SevenNet-l3i5+D3(BJ) (machine-learned potential) run on rhombohedral CaAs2S4 (#166) finished: formation energy = -0.70 eV per atom
DFT-PBEsol run on hexagonal Mn3Ir3CrV (#187) (remark: without LO-TO splitting) finished: highest zone-center phonon frequency = 294 cm⁻¹
DFT-PBEsol run on orthorhombic ZrHfB4 (#47) finished: resistivity at 300 K = 4.8 μΩ cm
DFT-HSE06 run on Sc2O2Se (P-3m1) finished: elastic Debye temperature = 556.3 K
optB86b-vdW run on VMoPt4 (Pmmm) finished: density of states within about 0.2 eV of the Fermi level = 0.667 states/eV per atom
DFT-PBEsol run on TiMoZn4 (F-43m) finished: volume = 13.8 Å³ per atom
MACE-MPA-0 (machine-learned potential) run on hexagonal Al3CoIr2Ti3 (#189) finished: volume = 14.8 Å³ per atom
DFT-HSE06 run on trigonal Al2GaSb3 (#156), pressure: 4 GPa finished: calculated band gap = 1.50 eV
DFT-PBEsol run on tetragonal MgLaBa10 (#139) finished: volume = 51.9 Å³ per atom
BEEF-vdW run on monoclinic Pt3TeS5 (#8), ε_[010] = +1.5%, uniaxial (remark: doubtful: it relaxed to a cell whose proportions differ from the given one's by over 8%) finished: calculated smallest direct gap = 0.556 eV
PET-OMAD-S (machine-learned potential) run on monoclinic AlGa2P2As (#8) finished: formation energy = -0.42 eV per atom
MACE-MPA-0 (machine-learned potential) run on cubic Ru2NbZr (#225) finished: formation energy = -0.40 eV per atom
rVV10 run on HfMnFe6Al4 (C2/m) finished: density of states within about 0.4 eV of the Fermi level = 1.174 states/eV per atom, spin polarisation near the Fermi level = -14.37 %, largest spin moment on one atom = 2.036 μB
MACE-MPA-0 (machine-learned potential) run on cubic TaTi3C (#221) (remark: without LO-TO splitting) finished: highest zone-center phonon frequency = 459 cm⁻¹
DFT-r2SCAN run on InGaAlBN4 (I-4) finished: volume = 10.4 Å³ per atom
PET-MAD-S 1.6 (machine-learned potential) run on orthorhombic Cu2S (#63) finished: volume = 16.0 Å³ per atom [expt.: Cu2S (P43212): volume = 15.02 Å³/atom (diffraction)]
DFT-HSE06 run on tetragonal ZrAg2CdS4 (#82) finished: calculated smallest direct gap = 3.006 eV, hole mass (harmonic mean over directions) = 1.072 m_e
DFT-r2SCAN run on trigonal Ni2LaCaAs2 (#164) finished: density of states within about 0.2 eV of the Fermi level = 0.377 states/eV per atom
DFT-HSE06 run on FrLuO2 (P63/mmc) finished: calculated smallest direct gap = 4.234 eV
GW (G₀W₀@r2SCAN) run on triclinic AlGaCdSe3Te (#1) finished: calculated smallest direct gap = 2.877 eV
DFT-r2SCAN run on trigonal Zn3MgSe3Te (#156) finished: lowest optical phonon at the zone centre (negative if imaginary) = 40.10 cm⁻¹
DFT-PBEsol run on K3Na3SbAs2H3 (R3) finished: formation energy = -0.31 eV per atom
DFT (LDA) run on cubic CaSiO3 perovskite (#221), ε_[001] = +2%, uniaxial finished: lowest optical phonon at the zone centre (negative if imaginary) = 206.4 cm⁻¹, mean electronic relative permittivity = 3.825, long-wavelength refractive index (mean over directions) = 1.956, birefringence (extraordinary less ordinary index) = 0.010 [expt.: unstrained CaSiO3 (wollastonite, P-1): refractive index = 1.61 (at 589 nm, anisotropic crystal), size of the birefringence = 0.014 (at 589 nm, gamma minus alpha)]
revTPSS run on tetragonal Cu2TiCaGe (#119) finished: volume = 17.2 Å³ per atom
DFT-PBEsol run on monoclinic Mo2TiCN2 (#8) finished: formation energy = -0.89 eV per atom
DFT-HSE06 run on rhombohedral SnPb3STe3 (#160) finished: volume = 31.8 Å³ per atom
DFT-PBEsol run on triclinic InSnRbF6 (#1) (remark: doubtful) finished: lattice constant a = 5.203 Å
r2SCAN+rVV10 run on tetragonal KCsSe (#129) (remark: doubtful: it includes the strain energy of another functional's geometry) finished: formation energy = -1.31 eV per atom
SOGGA run on Pt6In2N (Fm-3m) finished: volume = 15.2 Å³ per atom
DFT-PBEsol run on cubic AuLaNaSb (#216), at the lattice parameters of NaLaAuBi finished: lowest optical phonon at the zone centre (negative if imaginary) = 48.22 cm⁻¹
DFT-r2SCAN run on NiRu3Cu8 (P-3m1) (remark: without LO-TO splitting) finished: highest zone-center phonon frequency = 261 cm⁻¹
DFT-r2SCAN run on Ca2Zn2SiGe (C2/m) finished: volume = 21.3 Å³ per atom